Task: estimate the PBEsol result for monoclinic BeBaS4 [P21/c] (remark: doubtful: it includes the strain energy of another functional's geometry).
Answer: formation energy per atom -0.80 eV per atom

Task: estimate the AM05 result for orthorhombic ScBiO3 [Pnma] (remark: doubtful: it includes the strain energy of another functional's geometry).
Answer: formation energy per atom -2.41 eV per atom

Q: What does PBE+D3 give for Li2GeO3 [Cmc21] (remark: doubtful: it includes the strain energy of another functional's geometry)?
A: The formation energy per atom is -2.03 eV per atom.

Q: What does PBE give for AlTaO4 [C2/m]?
A: The formation energy per atom is -2.95 eV per atom.

Q: What does PBE give for Mn2FeNi [P4/mmm] (remark: doubtful: it includes the strain energy of another functional's geometry)?
A: The formation energy per atom is 0.06 eV per atom.

Q: What does r2SCAN give for rhombohedral Nb2LiCsO6 [R3] (remark: doubtful: it includes the strain energy of another functional's geometry)?
A: The formation energy per atom is -2.78 eV per atom.

Task: estimate the BLYP result for tetragonal Al2NiCo [P4/mmm] (remark: doubtful: it includes the strain energy of another functional's geometry).
Answer: formation energy per atom -0.60 eV per atom

Task: estimate the rev-vdW-DF2 result for tetragonal CdSnO2 [P4mm].
Answer: formation energy per atom -1.08 eV per atom

Q: What does PBE+D3(BJ) give for trigonal MoTaS2Se2 [P3m1]?
A: The formation energy per atom is -0.90 eV per atom.

Task: estimate the r2SCAN result for ZrAg [R-3m].
Answer: formation energy per atom 0.13 eV per atom

Task: estimate the PBE+U result for Rb2CoF5 [C2/m].
Answer: formation energy per atom -2.70 eV per atom

Q: What does WC give for MnVAsP [P3m1] (remark: doubtful: it includes the strain energy of another functional's geometry)?
A: The formation energy per atom is -0.53 eV per atom.

Q: What does PBE give for hexagonal Pt2Si3 [P63/mmc]?
A: The formation energy per atom is -0.52 eV per atom.

Task: estimate the RPBE result for cubic GeTi2SnO6 [Fm-3m] (remark: doubtful: it includes the strain energy of another functional's geometry).
Answer: formation energy per atom -1.86 eV per atom

Task: estimate the PBE result for Zr2MnCoSe2 [R3m].
Answer: formation energy per atom -0.52 eV per atom

Task: estimate the PBEsol+D3(BJ) result for trigonal In2Li [P-3m1] (remark: doubtful: it includes the strain energy of another functional's geometry).
Answer: formation energy per atom -0.17 eV per atom

Q: What does PBEsol give for Sr2TiRuO6 [P4/mmm]?
A: The formation energy per atom is -2.58 eV per atom.

Q: What does SCAN give for orthorhombic ZrHfSe4 [Cmmm]?
A: The formation energy per atom is -1.36 eV per atom.

Q: What does PBE give for monoclinic HfZrSi2 [P21/m] (remark: doubtful: it includes the strain energy of another functional's geometry)?
A: The formation energy per atom is -0.89 eV per atom.

Task: estimate the MACE-MPA-0 (machine-learned potential) result for triclinic Sn3HfSe8 [P1].
Answer: formation energy per atom -0.44 eV per atom

Experiment gives MgSe (Fm-3m) a formation enthalpy of -293 kJ/mol, or -1.52 eV/atom (powder, tabulated experimental enthalpy).
Q: What does PET-MAD-S 1.6 (machine-learned potential) give for B3 MgSe?
A: The formation energy per atom is -1.47 eV per atom.

Q: What does PBEsol give for orthorhombic GeSiCSn [Pmm2]?
A: The formation energy per atom is 0.42 eV per atom.

Q: What does r2SCAN give for trigonal Al2Hf4CN [P-3m1] (remark: doubtful: it includes the strain energy of another functional's geometry)?
A: The formation energy per atom is -1.01 eV per atom.

Task: estimate the SevenNet-l3i5 (machine-learned potential) result for rhombohedral SnSc2CaO6 [R-3].
Answer: formation energy per atom -2.81 eV per atom